tetragonal LaAuIn$_{5}$ (space group P4/mmm), Cd substituting for In (CdIn) (12-fold site), 1 in every 20 substituted / DFT-PBEsol / N(E) within ~0.4 eV of E$_{F}$: 0.430 states/eV per atom
Cu2GeTe3 (space group Cm), C substituting for Ge, 1 in 5 / DFT-HSE06 / N(E) within ~0.4 eV of E$_{F}$: 0.157 states/eV per atom
Ca2PdCuAl4 (space group Amm2), (010) surface, 8.3 Å film / r2SCAN+SOC (remark: doubtful: it includes the strain energy of another functional's geometry) / surface energy γ: 1.3 J/m2
tetragonal YZr$_{2}$Ga$_{9}$ (space group P4/mmm), neutral interstitial C atom (C$_\text{i}$), 24 atoms/cell / DFT (LDA) / N(E) within ~0.4 eV of E$_{F}$: 0.359 states/eV per atom
HfNb2MoC4 (space group C2/m), (010) surface, 7.9 Å film / DFT (LDA) / N(E) within ~0.2 eV of E$_{F}$: 0.531 states/eV per atom
hexagonal CaZnOS (space group P6$_{3}$mc), (11$\bar{2}$0) surface, film thickness 9.3 Å / DFT-HSE06 / calculated minimum direct band gap: 3.940 eV [experimental value: CaZnOS (P63mc): optical gap = 4.5 eV (the peak of the host exciton's band, not its onset, at 10 K, by luminescence excitation spectroscopy, on a powder)]
Ca12SnSi3O4 (space group Pm) / MACE-MPA-0 (machine-learned potential) (remark: doubtful) / formation energy per atom: -1.6 eV atom⁻¹
orthorhombic PbSn$_{2}$Te$_{3}$ (space group Immm), (010) surface, film thickness 15.9 Å / DFT-r2SCAN / surface energy γ: 0.2 J/m2